Simulation summary

MnO3Si (R-3, #148) was studied in r2SCAN+U+rVV10, where its magnetization M equals 0.00 μB/atom.

Cr2NiPt (I4/mmm, #139) was studied in DFT (PBE), where its magnetization M equals 0.00 μB/atom.

HgO5Si2 (P1, #1) was studied in r2SCANh, where its magnetization M equals 0.00 μB/atom.

Within r2SCAN meta-GGA, GaMg2Zn3 (P6_3/mmc, #194) is found to have a magnetization M of 0.00 μB/atom.

Within r2SCAN meta-GGA, Hf2HgNi2 (Cmmm, #65) is found to have a magnetization M of 0.00 μB/atom.

Within DFT (PBE), MgO12W3Zn2 (R3m, #160) is found to have a magnetization M of 0.00 μB/atom.

HgLa2O6Th (R-3m, #166) was studied in HSE06 hybrid DFT, where its magnetization M equals 0.00 μB/atom.

Within r2SCAN+rVV10, Bi2GdIO4 (P4/mmm, #123) is found to have a magnetization M of 0.00 μB/atom.

N2Nb4SSi (P-6m2, #187) was studied in r2SCAN+rVV10, where its magnetization M equals 0.00 μB/atom.

Within r2SCAN+D4, SBr2 (P-1) is found to have a magnetization M of 0.00 μB/atom.

F6Na2Th (P-3, #147) was studied in r2SCAN meta-GGA, where its magnetization M equals 0.00 μB/atom.

AuCaPt2Si (P4/nmm, #129) was studied in r2SCAN meta-GGA, where its magnetization M equals 0.00 μB/atom.

H3La2P (P-3m1, #164) was studied in r2SCANh, where its magnetization M equals 0.00 μB/atom.

Within r2SCAN meta-GGA, FeNa2NiO4 (P-1, #2) (remark: the magnetic order is undecided) is found to have a magnetization M of 0.12 μB/atom.

IK2MgSb (P4/nmm, #129) was studied in optB86b-vdW, where its magnetization M equals 0.00 μB/atom.

Within r2SCAN+U, CoO3Sr (Cmcm, #63) is found to have a magnetization M of 0.00 μB/atom. When CoO3Sr (cubic perovskite, Pm-3m) is measured, the saturation moment per atom is 0.5 μB.

Hf4Pt5Sn6 (I-4, #82) was studied in DFT (PBE), where its magnetization M equals 0.00 μB/atom.

Cs3CuO3 (C2/m, #12) was studied in r2SCAN+rVV10, where its magnetization M equals 0.00 μB/atom.

Within r2SCAN meta-GGA, inverse Heusler Fe2NiSi is found to have a magnetization M of 1.36 μB/atom. In the lab, Fe2NiSi (F-43m) shows a saturation moment per atom of 1.025 μB (inverse Heusler, Hg2CuTi type, SQUID magnetometry).

Within r2SCAN meta-GGA, FeGaMnS4 (I-4, #82) is found to have a magnetization M of 0.00 μB/atom.

GaMnTi2 (P4/mmm, #123) was studied in r2SCAN meta-GGA, where its magnetization M equals 0.00 μB/atom.

ordered Hf0.5Ti2.5Sb (P-4m2, #115) was studied in DFT (PBE), where its magnetization M equals 0.00 μB/atom.

Within r2SCAN meta-GGA, CuLi2Pt3 (P6_3/mmc, #194) is found to have a magnetization M of 0.00 μB/atom.

Within r2SCAN meta-GGA, F4Tc (I-42m, #121) is found to have a magnetization M of 0.00 μB/atom.

Within r2SCAN+U, F6NiPd (Fm-3m, #225) is found to have a magnetization M of 0.00 μB/atom. In experiments on F6NiPd (phase not stated), the saturation moment per atom is 0.177 μB (4.2 K).

Within r2SCAN+U, Fe2O4Tl (Fd-3m, #227) is found to have a magnetization M of 1.31 μB/atom.

Within r2SCAN meta-GGA, F2Ga2O5S (Cc, #9) is found to have a magnetization M of 0.00 μB/atom.

F6Na2Sn (P4_2/mnm, #136) was studied in r2SCAN meta-GGA, where its magnetization M equals 0.00 μB/atom.

RbY2F7 (Fd-3m) was studied in DFT (PBE), where its magnetization M equals 0.00 μB/atom.

pseudowollastonite-type GeO3Sr (C2/c, #15) was studied in r2SCAN meta-GGA, where its magnetization M equals 0.00 μB/atom.

hexagonal CrSi2 was studied in DFT (PBE), where its magnetization M equals 0.00 μB/atom.

Within HSE06 hybrid DFT, BeLi2O12P4 (I-4, #82) is found to have a magnetization M of 0.00 μB/atom.